Calculated properties

According to DFT-PBEsol, RuIrCo4 (space group Amm2) has a magnetic moment per atom of 0.96 μB per atom. At the DFT (r2SCAN) level, the (101̄0) facet of Y₂SnC (space group #194) (15.5 Å thick film) shows a surface energy σ of 1.37 J m-2. At the DFT-PBEsol level, a S-for-Sb substitution in Ga₅AlAs₅Sb (space group #8) (site fraction 1/4) (remark: doubtful) shows a ΔE_sub of -0.68 eV. According to hybrid DFT (HSE06), WIr (space group #65) has an average volume per atom of 14.9 Å3/atom. As measured, WIr (Pmma) has a volume of 14.78 Å³/atom (diffraction). According to DFT (r2SCAN), a neutral Ag vacancy in SrLa₂Ag₂Al₇ (space group #12) (periodic cell with 36 atoms) has a N(E) within ~0.4 eV of E_F of 0.437 states/eV per atom. At the DFT-PBEsol level, ZrTi₄Co (space group #123) shows a N(E) within ~0.2 eV of E_F of 1.029 states/eV per atom, a degree of spin polarisation around E_F of -0.50 %, a modulus of rigidity (Hill average) of 47.95 GPa, an isotropic Young's modulus in the Voigt–Reuss–Hill (VRH) scheme of 127.6 GPa, an elastic constant C11 of 217.0 GPa and an elastic constant C12 of 76.25 GPa. At the DFT (r2SCAN) level, a (010) film of ScAu5 (about 8 Å thick, with Ni for the outermost Au) shows a magnetic moment per atom of 0.21 μB per atom. According to DFT (LDA), a neutral Ar interstitial in RbNaPtF6 (space group P312) (27-atom cell) has a calculated largest energy gap near the Fermi level of 2.680 eV and a calculated highest occupied to lowest unoccupied eigenvalue gap of 2.680 eV. According to r2SCAN+rVV10, a Cl-for-S substitution in 2H-tantalum disulfide (space group #194) (site fraction 1/16) (remark: doubtful: the cells may differ in a second way, such as a distortion that only some of them made, so their differences needn't come from the stated change) has a ΔE_sub of -0.80 eV. According to vdW-DF-C09, the (100) facet of HfNb₂Si₂ (space group #127) (13.6 Å thick film) (remark: doubtful: it includes the strain energy of another functional's geometry) has a surface energy σ of 3.08 J m-2. According to SCAN, a neutral Ta vacancy in Ta₂Nb₂Mn (space group #139) (25-atom supercell, elemental reference states) (remark: doubtful: it includes the strain energy of another functional's geometry) has a formation energy of 4.21 eV. At the DFT (LDA) level, Si6C5Ge (space group C222) shows a calculated highest occupied to lowest unoccupied eigenvalue gap of 0.164 eV. According to HISS, silver selenide (space group #62) has a calculated smallest valence-to-conduction band gap at the same k-point of 0.443 eV. As measured, Ag2Se (P212121) has a band gap of 0.2 eV (polycrystal). According to DFT (r2SCAN), the (110) facet of Heusler HfPd₂Sn (space group #225) (11.5 Å thick film) has a mean nearest-neighbour distance of 2.787 Å, a slab thickness between the outermost nuclei of 9.488 Å and a min. internuclear distance of 2.746 Å. According to DFT-PBEsol, a La-for-Ba substitution in Ba₄BiSe₂ (space group #141) (site fraction 1/16) has a N(E) within ~0.4 eV of E_F of 0.711 states/eV per atom. At the GFN1-xTB (tight binding) level, a Ga-for-B substitution (site 2 of 3) in AlB₅N₆ (space group #5) (site fraction 1/20) shows a calculated largest energy gap near the Fermi level of 4.122 eV and a calculated highest occupied to lowest unoccupied eigenvalue gap of 4.122 eV. At the DFT-PBEsol level, the (10-11) surface of Ni4Zn (space group R-3m) (4.3 Å film) shows a N(E) within ~0.2 eV of E_F of 1.662 states/eV per atom, a degree of spin polarisation around E_F of -69.36 % and a maximum atom-resolved spin moment of 0.781 Bohr magnetons. At the hybrid DFT (HSE06) level, the (112̄0) facet of InGaTe (space group #156) (10.4 Å thick film) shows a N(E) within ~0.2 eV of E_F of 0.215 states/eV per atom. At the DFT (LDA) level, Mg₂AgGeTe₄ (space group #121) shows a N(E) within ~0.4 eV of E_F of 0.306 states/eV per atom. According to DFT (r2SCAN), La₂Ir₂Ni (space group #12) has a N(E) within ~0.4 eV of E_F of 0.587 states/eV per atom. At the DFT-PBEsol level, Cs₂ScCl₅ (space group #123) shows a calculated largest energy gap near the Fermi level of 3.468 eV and a calculated highest occupied to lowest unoccupied eigenvalue gap of 3.468 eV. According to DFT (r2SCAN), a neutral Pt vacancy in YRhPt (space group #74) (periodic cell with 36 atoms) has an avg. 1NN radial relaxation around the defect (+ outward, − inward) of -0.078 Å and a maximum atomic displacement in the host lattice of 0.105 Å. At the PET-MAD-S 1.6+D3(BJ) (machine-learned potential) level, CuAg3Cd2Ge2Te8 (space group C2) shows an E_form of -0.19 eV atom⁻¹. At the rev-vdW-DF2 level, the (100) facet of Ag₂CuSbSe₄ (space group #121) (11.5 Å thick film) (remark: doubtful: it includes the strain energy of another functional's geometry) shows a surface energy σ of 0.47 J m-2.